DFT results

Ga2GeTe [I-42d], start: r²SCAN | GW (G0W0@r2SCAN) | theoretical band gap 0.98 eV
monoclinic Pt2NiNaO6 [C2/m] | r2SCAN | theoretical band gap 0.87 eV
orthorhombic RbB3O5 [P212121] | HSE06 | theoretical band gap 7.34 eV
rhombohedral Ta4Mg3O12F2 [R-3m] | HSE06 | theoretical band gap 4.32 eV
Cs2GeCl6 [Fm-3m] | HSE06 | theoretical band gap 3.46 eV
tetragonal ordered Mg0.25Hg0.25Zn0.5S [I-42m] | HSE06 | theoretical band gap 2.72 eV
rhombohedral ordered Mg0.5Hg0.5O [R-3m] | HSE06 with spin-orbit coupling | theoretical band gap 3.07 eV
monoclinic PbSrO2 [P21/m] | rev-vdW-DF2 | theoretical band gap 2.17 eV
orthorhombic InS | an optimally tuned hybrid with spin-orbit coupling | theoretical band gap 1.92 eV; vs experiment: band gap 1.9 eV (orthorhombic)
rhombohedral HfGeSe3 [R-3] | HSE06 | theoretical band gap 0.98 eV
trigonal V2CsBr6 [P-31m] | HSE06 | theoretical band gap 1.18 eV
Ag16Zn8CrSn7Te8S24 [Cm] | r2SCAN+rVV10 | theoretical band gap 0.23 eV
cubic TiPbO3 | vdW-DF-cx | theoretical band gap 1.62 eV
orthorhombic Au2Mg3Sc [Pmc21] | r2SCAN | theoretical band gap 0.00 eV
monoclinic ZnNa2SiO4 [Pc] | HSE06 | theoretical band gap 5.11 eV
B2 ScAg [Pm-3m] | r2SCAN | theoretical band gap 0.00 eV
monoclinic ZrAl8Ca3O16 [Cm] | HSE06 | theoretical band gap 1.57 eV
monoclinic Cu2GeTeS2 [Cc] | HSE06 | theoretical band gap 1.22 eV
monoclinic SbSe2 [C2/m] | an optimally tuned hybrid with spin-orbit coupling | theoretical band gap 1.09 eV
monoclinic ZnCu2GeTe3S [Cm] | HSE06 | theoretical band gap 0.49 eV
orthorhombic ErNaGeO4 [Pnma] | HSE06 (remark: 4f levels left out) | theoretical band gap 5.52 eV
chalcopyrite CdGeP2 | HSE06 | theoretical band gap 1.68 eV; vs experiment: band gap 1.72 eV
monoclinic VBi25O40 [C2] | HSE06 | theoretical band gap 2.96 eV
cubic Cr4GaS8 [F-43m] | HSE06 | theoretical band gap 0.00 eV